First-principles data

| compound | symmetry | system | functional | result | experiment |
|---|---|---|---|---|---|
| AgScGe | No. 189 | - | r2SCAN meta-GGA | length of lattice vector a 6.881 Å; unit cell dimension c 4.033 Å; density ρ 6.791 g/cc; mean nearest-neighbor separation 2.703 Å; smallest interatomic separation 2.611 Å | a = 6.865 Å (Guinier powder X-ray diffraction) |
| NiPd | No. 187 | - | MEAM (force field) | atomic volume 13.2 Å^3/atom | - |
| Ga3P2As | Cm | (010) surface, 11.7 Å film | DFT (PBEsol) | mean nearest-neighbor separation 2.355 Å; slab thickness between the outermost nuclei 10.41 Å; smallest interatomic separation 2.319 Å | - |
| Co2VTiSi2 | No. 31 | (100) face, d_slab = 3.6 Å | DFT-LDA | work function φ 4.76 eV | - |